Simulation summary

When UPtZn (Pnma) is calculated with r2SCAN, the V/N is 19.6 Å³/atom.

We ran r2SCAN on Zn2TeO5 (C2/c) and found that its V/N is 11.2 Å³/atom.

We ran r2SCAN+U on GdCuW2O8 (P-1) and found that its V/N is 12.6 Å³/atom. In experiments on it, the volume is 12.63 Å³/atom (diffraction).

When Hg8Cd3MoTe12 (P1) is calculated with r2SCAN+rVV10, the modulus of elasticity in shear is 11 GPa and the E is 31 GPa.

When Ga2S3 (R-3m) is calculated with HSE06+D3, the formation energy from the elements is -0.69 eV atom⁻¹. As measured, Ga2S3 (Cc) has a formation enthalpy of -516.3 kJ/mol (298 K).

We ran r2SCAN+rVV10 on the (11-20) surface of Pd2BiPo (P-6m2) and found that its WF is 4.53 eV.

We ran r2SCAN on LaSnBi (Cmcm) and found that its E_ad of H using r²SCAN is -0.38 eV.

When scheelite strontium tungstate (I41/a) is calculated with r2SCAN, the V/N is 14.7 Å³/atom.

When SrCu3Se3 (R-3) is calculated with r2SCAN, the bulk modulus K is 54 GPa.

When InSbTe3 (R3m) is calculated with HSE06 with spin-orbit coupling, the offset of the lowest direct bandgap above the fundamental bandgap (HSE06 hybrid functional with spin–orbit interaction) is 0.44 eV and the HSE06 energy gap without minus with spin-orbit interaction is 0.16 eV.

When DyCu2Ge2 (I4/mmm) is calculated with r2SCAN, the formation energy from the elements is -0.56 eV atom⁻¹.

When a N_i center in ThSi2-type yttrium disilicide is calculated with r2SCAN, the N binding energy (one added atom) is 0.44 eV, the V(host + one N atom) − V(host) is 3.5 Å³ and the change in total cell magnetisation on addition of one nitrogen atom is 0.00 Bohr magnetons.

We ran r2SCANh on Sr2AuSb (Fm-3m) and found that its theoretical min. direct gap is 1.33 eV, its theoretical band-gap energy (incl. SOC) is 1.01 eV, its mass per unit volume is 6.69 g/cm³ and its energy above the convex hull of competing phases is 20 meV/atom.

When ZnMnFe4O8 (F-43m) is calculated with r2SCAN+U, the OH adsorption free energy is 0.94 eV, the OER overpotential is 0.99 V, the reaction free energy of the OH* → O* step is 2.22 eV and the abs(ΔG_O* − ΔG_OH* − 1.6 eV) is 0.62 eV.

When K3Tl3SnO8 (R-3m) is calculated with HSEsol, the magnetic moment is 0.00 μ_B/atom.

When Cd3BeTe4 (P-43m) is calculated with evGW0 from r2SCAN, the minimum direct band gap (evGW0) is 2.40 eV.

When a (010) slab of Ga24Si5CO48 (P2/m) is calculated with r2SCAN (remark: perhaps lowered by a distortion), the surface energy γ is 1.17 J m⁻².

When Eu3HgO (Pm-3m) is calculated with r2SCAN, the V/N is 25.1 Å³/atom.

We ran r2SCAN on a (51-2) slab of LiMgAlSe3 (Cm) and found that its surface energy γ is 0.53 J m⁻².

When a (20-21) slab of palladium silicide (Pd2Si) (P-62m) is calculated with r2SCAN, the surface energy γ is 1.52 J m⁻².

When Ag2InBSe4 (I-4) is calculated with r2SCAN, without spin-orbit coupling, over all directions, the electron effective mass m* is 0.13 m₀.

We ran r2SCAN on a (10-11) slab of Sc2Co3Ir (P63/mmc) and found that its surface energy γ is 2.25 J m⁻².

When a (010) slab of BaZn2O3 (Cmc21) is calculated with r2SCAN, the ionization energy is 4.78 eV.

We ran r2SCAN on Ti2TaAlC2 (P63/mmc) and found that its V/N is 12.9 Å³/atom.

When Mg2Mn(PO4)2 (P21/c) is calculated with r2SCAN+U, the V/N is 12.7 Å³/atom. In the lab, it shows a volume of 12.46 Å³/atom (diffraction).

When AgIn16Nb15O48 (P1) is calculated with r2SCAN+rVV10, the modulus of elasticity in shear is 24 GPa and the E is 61 GPa.

We ran the study of a defect (r2SCAN, against HSE06's band edges) on a C_P center in ZnAlPSe (R3m) and found that its mid-gap defect formation energy in the most favourable chemical-potential limit is 1.21 eV.

We ran r2SCAN on CuAs2 (C2/c) and found that its mass per unit volume is 6.28 g/cm³, its energy above the convex hull of competing phases is 19 meV/atom, its atomisation energy per atom is 3.20 eV atom⁻¹ and its DOS at E_F is 0.31 per eV per atom. In the lab, CuAs2 (paxite, P21/c) shows a density of 5.97 g/cm³ (calculated from X-ray cell).

When the (112) surface of Hf4NiGa (P4/mcc) (no spin) is calculated with PBEsol, the surface energy γ is 2.07 J m⁻².

We ran r2SCAN on a (110) slab of Mg17CdAl11 (Cm) (remark: on the Mg2CdAl side of (110), next to Mg) and found that its ΔE‡_diss(NH3*, r²SCAN) is 1.36 eV, its E_a(NH3(g) dissociative adsorption, r2SCAN) is 0.45 eV, its r2SCAN dissociative adsorption energy of NH3 (adjacent fragments) is -1.40 eV and its NH3 dissociation TS energy (r2SCAN) is 0.45 eV.

When interstitial Cl in SrSbSe2F (P4/nmm) is calculated with the study of a defect (r2SCAN+rVV10, against HSE06's band edges), the mid-gap defect formation energy in the most favourable chemical-potential limit is 0.93 eV and the midgap interstitial formation energy E_form relative to the elemental phase is -1.33 eV.

When HfMoN2 (R-3m) is calculated with r2SCAN, the mass per unit volume is 11.53 g/cm³, the atomisation energy per atom is 6.46 eV atom⁻¹ and the DOS at E_F is 0.421 per eV per atom.